Simulation summary

When La₂Pt₃Pd₃ (P4̄m2) (-2% biaxial strain in the (100) plane) is calculated with LDA, the volume is 17.4 Å³ per atom.

We ran PET-OMAD-S (machine-learned potential) on ordered Ba₀.₅Ca₀.₅WO₄ (I4̄) (-0.5% biaxial strain in the (001) plane) and found that its volume is 14.6 Å³ per atom.

When ordered Ge₀.₂₅Si₀.₇₅O₂ (P312) (P312 order with 38% unlike pairs) is calculated with rigid-ion Morse (force field), the volume is 17.6 Å³ per atom.

When Hf3NbC4 (R-3m) is calculated with PBE, the volume is 12.2 Å³ per atom.

When MgAl₃ (Cmmm) (-1.5% biaxial strain in the (001) plane) is calculated with PBE, the volume is 17.6 Å³ per atom.

We ran AM05 on ordered In₀.₂₅Ga₀.₇₅P₀.₂₅As₀.₇₅ (Pm) (-0.75% uniaxial strain along [010]) and found that its volume is 23.9 Å³ per atom.

We ran PBE on ordered In₀.₅Ga₀.₅Se₀.₅Te₀.₅ (Fmmm) (+1.2% uniaxial strain along [100]) and found that its volume is 29.4 Å³ per atom.

We ran PBEsol on ordered K₀.₅Na₀.₅TaO₃ (P4/mmm) and found that its volume is 12.5 Å³ per atom.

We ran MACE-MPA-0 (machine-learned potential) on CoAuGa₂Al₂ (R3̄m) and found that its volume is 17.2 Å³ per atom.

When Co2Si-type dinickel germanide (-2% biaxial strain in the (100) plane) is calculated with PBE, the volume is 11.9 Å³ per atom.

When Zn₂SnHfO₆ (R3) is calculated with MACE-MPA-0 (machine-learned potential), the volume is 11.9 Å³ per atom.

When K2NiF4-type strontium orthotitanate (+1.5% biaxial strain in the (100) plane) is calculated with PET-MAD-S 1.6+D3(BJ) (machine-learned potential), the volume is 13.8 Å³ per atom. Experimentally, unstrained Sr2TiO4 (I4/mmm) has a volume of 13.58 Å³/atom (diffraction).